{"compound": "neodymium aluminum oxide", "space_group": "R-3c", "method": "r2SCAN+D4", "volume [A^3/atom]": 10.5, "expt.": "volume = 10.69 Å³/atom (diffraction)"}
{"compound": "KIO4", "space_group": "I41/a", "method": "HSE06", "enthalpy of formation [eV per atom]": -0.62, "expt.": "formation enthalpy = -467.2 kJ/mol, or -0.807 eV/atom (298 K)"}
{"compound": "Heusler Ni2NbGa", "space_group": "Fm-3m", "method": "vdW-DF2", "lattice parameter a [Å]": 6.132, "expt.": "a = 5.956 Å (experimental value quoted from Waki et al.)"}
{"compound": "RbClO3", "space_group": "R3m", "method": "r2SCAN0", "remark": "the highest of several in any direction", "νLO(Γ) [cm-1]": 1096}
{"compound": "cadmium dichloride", "space_group": "R-3m", "method": "LDA", "ω_max(Γ) with LO-TO splitting [cm-1]": 237}
{"compound": "LB4", "space_group": "I41cd", "method": "PBE0", "static k value": 5.5, "expt.": "static permittivity = 8.2 (single crystal, SAW substrate)"}
{"compound": "YAB (YAl3(BO3)4)", "space_group": "R32", "method": "PBE+D3", "c33 [GPa]": 259, "c44 [GPa]": 69.3, "c66 [GPa]": 97.6, "expt.": "C33 = 270.9 GPa (295 K, ultrasonic pulse-echo), C44 = 74.9 GPa (295 K, ultrasonic pulse-echo)"}
{"compound": "antimony sulfide bromide", "space_group": "Pnma", "method": "PBE+D3", "volume [A^3/atom]": 26.1, "expt.": "volume = 26.18 Å³/atom (diffraction)"}
{"compound": "half-Heusler TiCoSb", "space_group": "F-43m", "method": "r2SCAN+rVV10, corrected for spin-orbit coupling", "theoretical min. direct gap [eV]": 1.94}
{"compound": "orthorhombic zinc germanium dinitride", "space_group": "Pna21", "method": "rVV10", "enthalpy of formation [eV per atom]": -0.21}
{"compound": "beta-Ag2Te", "space_group": "P21/c", "method": "r2SCAN0", "theoretical Eg [eV]": 0.88, "expt.": "band gap = 0.06 eV"}
{"compound": "SmPO4", "space_group": "P21/c", "method": "PBE", "volume [A^3/atom]": 12.2, "expt.": "volume = 11.76 Å³/atom (diffraction)"}
{"compound": "osmium digermanide", "space_group": "C2/m", "method": "LDA", "volume [A^3/atom]": 15.2}
{"compound": "cubic aluminium antimonide", "method": "revPBE", "B0 [GPa]": 47, "expt.": "bulk modulus = 58.2 GPa (zincblende)"}
{"compound": "Cr2K3P3S12", "space_group": "P21/c", "method": "BEEF-vdW", "remark": "it relaxed far from the starting structure", "enthalpy of formation [eV per atom]": -0.77}
{"compound": "Re2C", "space_group": "P63/mmc", "method": "HSE06", "enthalpy of formation [eV per atom]": -0.13}
{"compound": "Bi2Mo2O9 (bismuth molybdenum oxide)", "space_group": "P21/c", "method": "PBE0", "volume [A^3/atom]": 15.1, "expt.": "volume = 14.81 Å³/atom (diffraction)"}
{"compound": "zirconium chloride", "space_group": "P2/c", "method": "RPBE", "remark": "it relaxed far from the starting structure", "enthalpy of formation [eV per atom]": -1.83, "expt.": "formation enthalpy = -982 kJ/mol (298 K)"}
{"compound": "NaLiHSiB3O8", "space_group": "P21/c", "method": "r2SCAN", "volume [A^3/atom]": 9.8, "expt.": "volume = 9.90 Å³/atom (298 K, diffraction)"}
{"compound": "hafnium tin carbide MAX phase", "space_group": "P63/mmc", "method": "RPBE", "lattice parameter a [Å]": 3.359, "cell length c [Å]": 14.656, "expt.": "a = 3.32, c = 14.388 Å"}
{"compound": "inverse spinel ferrous orthotitanate", "space_group": "Imma", "method": "rev-vdW-DF2", "shear modulus (isotropic average) [GPa]": 44.7, "isotropic modulus of elasticity E [GPa]": 123, "ν_iso": 0.378}
{"compound": "perovskite samarium scandium oxide", "system": "r2SCAN+rVV10 optimized structure", "method": "r2SCAN", "remark": "of the electrons alone, at long wavelengths", "index of refraction": 2.12, "optical anisotropy Δn": 0.0568, "expt.": "SmScO3 (Pnma): refractive index = 2.07 (film, ellipsometry at 400 nm)"}
{"compound": "rhombohedral dibismuth triselenide", "space_group": "R-3m", "method": "LDA", "longitudinal sound velocity [km s⁻¹]": 3.14, "transverse sound speed cT [km s⁻¹]": 1.81, "ΘD [K]": 192, "expt.": "Debye temperature = 182 K (calorimetric, low-temperature specific heat)"}
{"compound": "KSb (potassium antimonide)", "space_group": "P21/c", "method": "vdW-DF3-opt2", "volume [A^3/atom]": 37.4, "expt.": "volume = 37.39 Å³/atom (diffraction)"}
{"compound": "thallium lead triiodide", "space_group": "Cmcm", "system": "r2SCAN+rVV10 optimized structure", "method": "DD-r2SCANH with spin-orbit coupling", "theoretical min. direct gap [eV]": 2.41, "expt.": "band gap = 2.3 eV"}
{"compound": "aluminium tribromide", "space_group": "P21/c", "method": "PBEsol", "remark": "it relaxed far from the starting structure", "lattice parameter a [Å]": 7.269, "unit cell dimension b [Å]": 10.250, "cell length c [Å]": 8.460, "β [degrees]": 94.04}
{"compound": "elemental tantalum", "space_group": "Im-3m", "method": "HSE06+D3", "shear modulus (isotropic average) [GPa]": 81.0, "isotropic modulus of elasticity E [GPa]": 217, "ν_iso": 0.337, "c11 [GPa]": 308, "c12 [GPa]": 178, "c13 [GPa]": 178, "expt.": "shear modulus = 69.2 GPa (bcc, polycrystal, 298 K), Young's modulus = 190 GPa, Poisson's ratio = 0.342 (bcc), C11 = 266 GPa (single crystal, 298 K, ultrasonic pulse superposition), C12 = 161 GPa (single crystal, 300 K)"}
{"compound": "Zn2MoO4(SeO3)", "space_group": "P21", "method": "r2SCAN", "cohesive energy E_coh [eV per atom]": 4.44}
{"compound": "A15 SnV3", "space_group": "Pm-3n", "method": "B3LYP", "theoretical Eg [eV]": 0.48, "expt.": "band gap = 0 eV (A15, a metal, no gap)"}
{"compound": "Er3Al5O12 garnet", "method": "PBEsol", "lattice parameter a [Å]": 11.923, "expt.": "a = 11.971 Å (102 K, diffraction)"}
{"compound": "L21 AlMnCu2", "method": "vdW-DF3-opt2", "lattice parameter a [Å]": 5.888, "expt.": "a = 5.9 Å"}
{"compound": "chalcopyrite CGSe", "space_group": "I-42d", "method": "r2SCAN", "volume [A^3/atom]": 21.8, "expt.": "volume = 21.76 Å³/atom (293 K, diffraction)"}